Computed values

[HSE06 hybrid DFT] GaTeI7 in No. 8: computed E_g (direct) = 1.71 eV
[r2SCAN meta-GGA] BaGe2 in No. 212: magnetic moment = 0.0 μB/atom
[DFT (PBE)] Pu2Pt3Ga in No. 166: ρ = 16.60 g cm⁻³, E_hull (compound itself excluded from the hull) = -9 meV atom⁻¹, cohesive energy (E_coh) = 5.16 eV per atom, density of states at the Fermi energy = 2.46 per eV per atom
[r2SCAN+U] Ba5Co2O10 in I422 (remark: the magnetic order is undecided): maximum atomic magnetic moment μ_max = 2.72 μ_B, volume magnetization μ_0M = 0.37 T, absolute value of the spin polarization at E_F = 100 %, ferromagnetic stabilization energy relative to the lowest competing magnetic order = 3 meV per magnetic atom
[r2SCAN meta-GGA] TlMgVO4 in No. 1: formation enthalpy = -2.4 eV per atom
[DFT (PBE)] LiOH in P4/nmm: atomic volume = 10 Å³ per atom; vs measured: volume 9.08 Å³/atom (diffraction)
[constrained RPA (on r2SCAN's bands without spin)] ScMoF6 in R-3, bands: r2scan: cRPA Hubbard U for the frontier d bands = 5.3 eV, cRPA Hund's coupling J for the frontier d bands = 0.39 eV, U/W (cRPA, frontier d bands) = 19.48, ratio of the intersite electron-transfer energy cost to the hopping-induced orbital broadening = 25.37
[RPBE against the same structure] Mg(OH)2 in Fdd2, compare: structure: E − E_ref (RPBE, ref: lower-energy structure in the trial report) = 66 meV atom⁻¹
[r2SCAN+rVV10] NaMg4As3 in No. 166: ρ = 3.13 g cm⁻³, E_hull (compound itself excluded from the hull) = 23 meV atom⁻¹, cohesive energy (E_coh) = 2.96 eV per atom
[r2SCAN+rVV10] TlTaNiS3 in No. 63: magnetic moment = 0.0 μB/atom
[DFT (PBE)] MgZrCu2Sn2 in No. 122: magnetic moment = 0.0 μB/atom
[DFT (PBE)] Zr3Pd3Bi4 in I-43d: magnetic moment = 0.0 μB/atom
[r2SCAN meta-GGA] BaCu2O2F2 in No. 80: formation enthalpy = -2.0 eV per atom
[DFT (PBEsol)] UPS in No. 129: ρ = 9.35 g cm⁻³, density of states at the Fermi energy = 1.89 per eV per atom
[r2SCAN meta-GGA] K2HfS3 in No. 15: atomic volume = 25 Å³ per atom
[r2SCAN+D4] ScSI in No. 59: atomic volume = 30 Å³ per atom
[the learned potential PET-MAD, at its own relaxed structure and not DFT's] TiNbSi in No. 139: volume of the structure optimised with an ML potential alone = 15.69 Å³ per atom, formation energy after relaxation with a machine-learned potential only = -0.683 eV per atom, MLIP E_hull (MLIP-relaxed structure) = 58 meV atom⁻¹
[r2SCAN+rVV10] Tl2Ba2Se3 in No. 166: shear modulus = 17 GPa, E = 44 GPa
[r2SCAN meta-GGA] MoO(PO4) in No. 85: maximum atomic magnetic moment μ_max = 0.40 μ_B, volume magnetization μ_0M = 0.00 T, ferromagnetic stabilization energy relative to the lowest competing magnetic order = -1 meV per magnetic atom
[DFT (PBE)] cubic perovskite LaScO3 in No. 221: atomic volume = 13 Å³ per atom; vs measured: LaScO3 (Pnma): volume 13.31 Å³/atom (diffraction)
[DFT (PBE)] CsCu3TiS4 in No. 28: computed bandgap energy = 1.1 eV
[r2SCAN+rVV10] LiRuF4 in Cmmm: formation enthalpy = -2.3 eV per atom
[r2SCAN+U] Be3Fe2Zr3O12 in No. 230: ρ = 5.23 g cm⁻³, E_hull (compound itself excluded from the hull) = 79 meV atom⁻¹
[r2SCAN+rVV10] Rb5OI2Br in No. 123: ρ = 3.58 g cm⁻³, E_hull (compound itself excluded from the hull) = 28 meV atom⁻¹, cohesive energy (E_coh) = 2.84 eV per atom
[r2SCAN with spin-orbit coupling] Cu2CdHfTe4 in No. 111: r²SCAN single-axis weight of the spin polarisation at the bottom of the conduction band = 50 %, overall single-axis fraction of the CBM spin texture (r2SCAN) = 50 %, r2SCAN VBM valley splitting = 0.000 meV
[r2SCAN, harmonic] NaTl2LuF6 in No. 225: lowest zone-centre optical mode frequency calculated with r2SCAN (negative if imaginary) = -55 cm⁻¹, r2SCAN maximum zone-center phonon frequency without the nonanalytic correction = 508 cm⁻¹, r2SCAN minimum phonon frequency ω_min over cell-doubling modes (< 0 if imaginary) = -46 cm⁻¹, phonon ω_min (r2SCAN, negative if imaginary, else 0) = -55 cm⁻¹, r²SCAN maximum phonon frequency ω_max = 508 cm⁻¹
[r2SCAN+D4] Au2IBr in No. 12: computed bandgap energy = 2.2 eV
[HSE06 hybrid DFT] OsSi2P4 in No. 36: computed bandgap energy = 1.3 eV
[r2SCAN meta-GGA] Os9Ir in No. 160: shear modulus = 274 GPa, E = 676 GPa
[DFT (PBE)] YCo2B2 in I4/mmm: atomic volume = 12 Å³ per atom; vs measured: volume 11.84 Å³/atom (diffraction)
[r2SCAN meta-GGA] TiFeH2 in No. 65, no spin: atomic volume = 7 Å³ per atom; vs measured: TiFeH2 (P2/m): volume 7.78 Å³/atom (diffraction)
[r2SCAN meta-GGA] ScFeCo5P4 in No. 38: magnetic moment = 0.3 μB/atom